orthorhombic Na3Nb2O9Ta (#38) by PBE0@PBE -> calculated lowest direct bandgap 5.114 eV
half-Heusler BiLuNi, -1.5% biaxial strain in the (001) plane, other dimensions held by DFT-PBEsol (remark: doubtful: the gap is so narrow that the bands may be crossed or inverted) -> calculated lowest direct bandgap 0.610 eV
Ba3P4 (Fdd2) by DFT-PBEsol -> calculated lowest direct bandgap 0.396 eV
cubic Ag3Cl4Li (#215), -1% biaxial strain in the (001) plane by PBE+D3 -> calculated lowest direct bandgap 1.933 eV
monoclinic InO7ScSi2 (#5), +2% biaxial strain in the (010) plane by DFT-PBE -> calculated lowest direct bandgap 3.570 eV
Pb2SnS2Te (Imm2) by LAK -> calculated lowest direct bandgap 0.423 eV
monoclinic GeN4Si2 (#9), -1% biaxial strain in the (010) plane by HSE06@PBE -> calculated lowest direct bandgap 4.811 eV
monoclinic ordered YSc1.5Al0.5N3 (#12), at 5 GPa by DFT-PBE -> calculated lowest direct bandgap 1.031 eV
cuprite red copper oxide, +3% uniaxial strain along [111] by GW (G₀W₀@PBE) (remark: doubtful: the result may have an error that comes from the set-up or the analysis) -> calculated lowest direct bandgap 1.041 eV [measured: unstrained Cu2O (Pn-3m): band gap 2.17 eV (300 K, direct)]
monoclinic ordered Sn0.5Ge0.25Si0.25O2 (#12) by HSE06@PBE -> calculated lowest direct bandgap 3.583 eV
trigonal ordered SnS0.5Se1.5 (#156) by DFT (LDA) -> calculated lowest direct bandgap 0.785 eV
FeSi-type GeRu, +2% biaxial strain in the (111) plane, other dimensions held by GW (G₀W₀@PBE) (remark: doubtful: the step to a band edge, which was taken from another method's bands, may not hold here) -> calculated lowest direct bandgap 0.293 eV [measured: unstrained GeRu (B20 cubic, P213): band gap 0.15 eV (ceramic, electrical resistivity)]